First-principles data

K₂Ba₂GaBO₆ in Cm by SCAN (remark: doubtful: it includes the strain energy of another functional's geometry) -> energy of formation -2.42 eV/atom
L12 TiNi3 in Pm-3m by RPA@PBEsol (remark: doubtful: it includes the strain energy of another functional's geometry) -> energy of formation -0.45 eV/atom; vs measured: TiNi3 (P63/mmc): formation enthalpy = -0.454 eV/atom (solution calorimetry in liquid Al)
MgIrCuGa in F4̄3m by HSE06 hybrid DFT -> energy of formation -0.36 eV/atom
LaZnGe in Imma by rev-vdW-DF2 (remark: doubtful: it includes the strain energy of another functional's geometry) -> energy of formation -0.63 eV/atom
SrSnS2 in Pmc21 by PET-OMat-S (machine-learned potential) (remark: doubtful: it includes the strain energy of another functional's geometry) -> energy of formation -1.30 eV/atom
Cd₂Sn₂As₂PSb in C2 by DFT-LDA -> energy of formation -0.05 eV/atom
BaHfSiO₅ in C2/c by DFT-LDA -> energy of formation -3.57 eV/atom
Sc₂PbTiO₆ in R3 by r2SCAN+rVV10 -> energy of formation -3.17 eV/atom
MoPd₂ in Immm by DFT-LDA (remark: doubtful: it includes the strain energy of another functional's geometry) -> energy of formation -0.15 eV/atom
ZrIn₆ in Fm3̄m by AM05 -> energy of formation -0.12 eV/atom
half-Heusler TiPdGe by SevenNet-0+D3(BJ) (machine-learned potential) -> energy of formation -0.65 eV/atom
gamma-GeSe in P63mc by optPBE-vdW -> energy of formation -0.26 eV/atom; vs measured: GeSe (Pnma): formation enthalpy = -50.3 kJ/mol (298.15 K)
LuScInF₇ in Amm2 by r2SCAN meta-GGA -> energy of formation -3.80 eV/atom
MgNb2O6 in C2/m by r2SCAN+D3(BJ) (remark: doubtful: it includes the strain energy of another functional's geometry) -> energy of formation -2.93 eV/atom; vs measured: MgNb2O6 (Pbcn): formation enthalpy = -2576 kJ/mol (powder, DSC heat of reaction of MgO with Nb2O5)
WMo2O8 in P-3m1 by HSE06 hybrid DFT (remark: doubtful: it includes the strain energy of another functional's geometry) -> energy of formation -1.86 eV/atom
KLiBe2P2 in P-3m1 by PET-OMAD-S+D3(BJ) (machine-learned potential) -> energy of formation -0.50 eV/atom
CaCdZnS3 in Cm by r2SCAN meta-GGA -> energy of formation -1.29 eV/atom
MgH2CdO2Cl2 in P3m1 by RPA@r2SCAN -> energy of formation -1.63 eV/atom
MnFeCo2Ni8 in Fmm2 by BEEF-vdW -> energy of formation -0.03 eV/atom
Ga4Te5S in Cm by WC (remark: doubtful: it includes the strain energy of another functional's geometry) -> energy of formation -0.32 eV/atom
ilmenite-type MgMnO₃ by optPBE-vdW (remark: not the ground state) -> energy of formation -2.40 eV/atom
Ti2MnIr2CuGa2 in P-4m2 by HSE06 hybrid DFT -> energy of formation -0.55 eV/atom
Cs₄H₄TeSSe₂ in Cm by SevenNet-0+D3(BJ) (machine-learned potential) -> energy of formation -0.74 eV/atom
TaRhAl in Imma by MACE-MPA-0 (machine-learned potential) -> energy of formation -0.57 eV/atom